Task: estimate the PBEsol result for Tl2SeBr6 (space group Fm-3m, No. 225) (remark: doubtful).
Answer: harmonic average of the effective mass of holes over crystal directions 1.020 m_0

Task: estimate the PBEsol result for ZrSnSe4 (space group I-4) (+4.5% biaxial strain in the (110) plane).
Answer: length of lattice vector c 11.41 Å, theoretical density 4.558 g/cm3, average nearest-neighbor distance 2.543 Å, shortest Sn–neighbor distance in the first coordination shell 2.556 Å, maximum first-shell bond length around tin 2.563 Å and relative change in the (110) interplanar spacing -2.935 %

Q: What does PBEsol give for ScAlO3 (space group Cm, No. 8)?
A: The arithmetic mean of the Voigt and Reuss shear moduli is 55.72 GPa, the E_Hill is 150.0 GPa, the ν (Hill average) is 0.346, the speed of sound (longitudinal, polycrystalline) is 7.968 km s⁻¹ and the isotropic aggregate VS is 3.863 km s⁻¹.
In the lab, ScAlO3 (Pnma) shows a longitudinal speed of sound of 9.25 km/s (polycrystal, bulk density 4.15 g/cm3) and a transverse speed of sound of 4.86 km/s (polycrystal, bulk density 4.15 g/cm3). In the lab, ScAlO3 (perovskite, Pnma) shows a shear modulus of 140 GPa (isotropic aggregate value).

Task: estimate the PBEsol result for orthorhombic SrRuO3.
Answer: unit-cell edge length a 5.499 Å, b lattice parameter 7.797 Å, length of lattice vector c 5.533 Å, theoretical density 6.627 g/cm3, average nearest-neighbor distance 2.074 Å and shortest Ru–X distance (X any atom) 1.980 Å
In experiments on it, a = 5.567, b = 5.53, c = 7.845 Å (orthorhombic perovskite (GdFeO3 type), 300 K, Pbnm setting, x-ray and neutron diffraction, on the paper's own axes) and the density is 6518 kg/m³ (orthorhombic perovskite).

Q: What does PBE give for HfWSi2 (space group P4/mmm)?
A: The average DOS within approximately ±0.2 eV of the Fermi level is 0.624 states/eV per atom and the mean magnitude of the group velocity on the Fermi surface is 3.826 10⁵ m/s.

Task: estimate the r2SCAN result for Na9Pb4 (space group Cmcm, No. 63).
Answer: average DOS within approximately ±0.4 eV of the Fermi level 0.272 states/eV per atom

Task: estimate the PET-MAD-S 1.6+D3(BJ) (machine-learned potential) result for trigonal Te (space group P3121, No. 152) ((0001) plane strained biaxially by +2%, remaining dimensions unchanged).
Answer: strain-induced change in total energy 3.444 meV/atom and average in-plane stress (σxx + σyy)/2 (tensile > 0) 0.768 GPa

Task: estimate the HSE06 result for Ca2In2O5 (space group Pmm2, No. 25).
Answer: calculated energy band gap 2.69 eV

Q: What does HSE06@PBE give for K2GeAs2 (space group Ibam, No. 72) ((001)-plane biaxial strain: +1%)?
A: The calculated energy band gap is 1.52 eV.

Task: estimate the PET-OMat-S (machine-learned potential) result for Al3C2F (space group P-4m2, No. 115).
Answer: atomic volume 10.9 Å^3/atom

Task: estimate the PET-OMat-S (machine-learned potential) result for NbV3O8 (space group Immm).
Answer: min. optical phonon freq. at Γ (imag. as negative) -92.98 cm^-1

Task: estimate the MACE-MPA-0 (machine-learned potential) result for Pb2HfRuO6 (space group C2/m, No. 12).
Answer: atomic volume 13.5 Å^3/atom

Q: What does PET-OMAD-S (machine-learned potential) give for B3 BeS (-2% [001] uniaxial strain)?
A: The strain-induced change in total energy is 1.996 meV/atom and the longitudinal stress in uniaxial tension (+) or compression (−) is -2.218 GPa.

Q: What does HSEsol give for a sheet of TiSnS4 (in-plane strain: +1.2%, biaxial)?
A: The ionisation energy is 7.11 eV.

Task: estimate the PBEsol result for Ga4As3Bi (space group Pmm2) (+1.5% biaxial strain in the (001) plane).
Answer: average DOS within approximately ±0.2 eV of the Fermi level 0.018 states/eV per atom, strain-induced change in total energy 2.992 meV/atom and average in-plane stress (σxx + σyy)/2 (tensile > 0) 1.357 GPa

Task: estimate the PBEsol result for Nb2PtNiSi2 (space group P21/m, No. 11).
Answer: E_form -0.84 eV/atom

Task: estimate the mBJ result for scheelite HfGeO4 (strained +6.75% in shear between [100] and [001]) (remark: doubtful).
Answer: electron effective mass 0.89 m_0

Q: What does LDA give for MgZn4S5 (space group R3m) (+2% biaxial strain in the (0001) plane)?
A: The relative change in the (0001) interplanar spacing is -1.340 %.

Task: estimate the PBE result for ordered Ta0.25Nb0.75S2 (space group Cmmm, No. 65).
Answer: average DOS within approximately ±0.4 eV of the Fermi level 0.527 states/eV per atom

Q: What does LDA give for GaSb3Te6 (space group Cm) (remark: doubtful: it includes the strain energy of another functional's geometry)?
A: The E_form is -0.13 eV/atom.

Q: What does B3LYP give for Cd2SnGeO6 (space group R3) (at 4 GPa)?
A: The calculated energy band gap is 2.81 eV.

Q: What does PBE give for InGaSe3 (space group R-3, No. 148)?
A: The atomic volume is 24.5 Å^3/atom.

Task: estimate the PBE result for EuPd2 (space group Fd-3m, No. 227).
Answer: max. atomic spin moment ms 6.717 μ_B
Experiment gives it an ordered moment of 7 μB (single crystal, for Eu, magnetization).

Q: What does r2SCAN give for bixbyite In2O3 (space group Ia-3, No. 206) ((001)-plane biaxial strain: -2%) (remark: doubtful)?
A: The harmonic average of the effective mass of holes over crystal directions is 3.175 m_0.